Computed values

AmO2 in Fm-3m, +0.75% biaxial strain in the (001) plane; PBEsol; lowest zone-center optical phonon frequency (negative if imaginary) 328.9 cm⁻¹
Hf3TiSe8 in R-3m; r²SCAN+D3(BJ); volume 25.0 Å³/atom
PbNiO3 in Pm-3m; PBEsol+DMFT; long-time d-shell moment in the paramagnet (maximum over sites) 0.266 μ_B; largest instantaneous d-electron local moment 1.293 μ_B; quasi-particle mass in units of the bare band mass 1.291
Ba2Sr4N3H3 in C2/m, +1% biaxial strain in the (010) plane; HSE06; calculated bandgap 2.60 eV
chromium in Pm-3n; PBEsol; volume 11.3 Å³/atom [measured: Cr (Im-3m): volume 11.99 Å³/atom (diffraction)]
MgHgZn3Se5 in Imm2; PET-MAD-S 1.6 (machine-learned potential); bulk modulus B 55 GPa
Cs4In4As3P in P1; LDA (remark: doubtful: it includes the strain energy of another functional's geometry); E_f -0.45 eV atom⁻¹
Sc3P2Bi in P63/mmc, -4.5% strain applied along the [0001] axis; PET-OMat-S (machine-learned potential); ΔE vs. the undeformed cell 17.50 meV per atom; uniaxial tensile stress (negative in compression) -5.341 GPa
TiSn3SSe7 in P3m1; LDA; volume 23.2 Å³/atom
cubic Laves phase TiCo2; SCAN; calculated bandgap 0.00 eV
Pb3GeO8 in P2, -3% isotropic strain within the (001) plane; r²SCAN; mean biaxial stress (tension positive) -7.685 GPa
MgCu2GeSe4 in I-4; N12-SX; absorption edge at α = 10 μm⁻¹ 2.048 eV; R at 589 nm 32.31 %; index of refraction at 589 nm 3.545; extinction coefficient k at 589 nm 0.540; index of refraction at 193 nm 2.532; extinction coefficient k at 193 nm 1.209
Ir3NiSi2 in Ibam; HSE06 (remark: doubtful: it includes the strain energy of another functional's geometry); E_f -0.60 eV atom⁻¹
Ruddlesden–Popper Sr3V2O7, at 3 gigapascals; PBEsol; magnetization M 0.00 μB/atom
Mn6Al2O in P-3m1; HSE12s; largest single-site spin moment (m_max) 4.140 μ_B
Mo2Co3Si4 in Imm2; r²SCAN; longest Mo–neighbour distance in the first coordination sphere 2.383 Å